Simulation summary

a hybrid's calculation of manganese's light (HSE06 ΔSCF on r2SCAN+U's structure, scaled to measurement) predicts that Ca2AlO3Cl (space group P4/nmm) has a luminescence energy of divalent manganese of 1.7 eV.
r²SCAN gives HgZn2Se3(1 3 2) (space group Imm2) a γ_surf of 0.33 J/m2.
r²SCAN gives TlTiWO5F(0 1 0) (space group Ima2) a γ_surf of 0.60 J/m2.
the study of a defect (r2SCAN, against HSE06's band edges) gives lithium in an interstitial position (Li(i)) in tetragonal strontium hafnate a ΔE_f of the defect at midgap under optimal growth conditions for its formation of -0.08 eV and a formation energy of the interstitial with the Fermi level at midgap, referenced to the pure element of -0.08 eV.
band alignment in G0W0 (on r2SCAN's bands) predicts that monoclinic gallium oxide(1 0 0) has an E_vac − E_VBM at the G0W0 level of 8.75 eV and an E_vac − E_CBM (G_0W_0) of 3.82 eV. In the lab, it shows an electron affinity of 4 eV (single crystal, (100) face, photoemission spectroscopy).
r²SCAN gives Mg3Ir4Sn (space group Im-3m) a net spin moment of 0.00 μ_B/atom.
r²SCAN gives TiV3 (space group Fm-3m) a volume of 14.9 Å3/atom.
r²SCAN gives Fe2HfAl (space group Fm-3m) a shear elastic modulus of 55 GPa and a Young's modulus of 143 GPa.
r²SCAN gives Ti5Mn7(11-22) (space group P-3m1) a γ_surf of 1.98 J/m2.
r²SCAN predicts that pyrochlore praseodymium stannate has a volume of 13.8 Å3/atom.
RPBE predicts that V5Se8(2 0 -1) (space group C2/m) (slab: large) has a DFT (RPBE) adsorption energy for Cl* of -2.08 eV.
r2SCAN+rVV10 gives MgPd6Sn (space group P4/mmm) an enthalpy of formation of -0.48 eV per atom.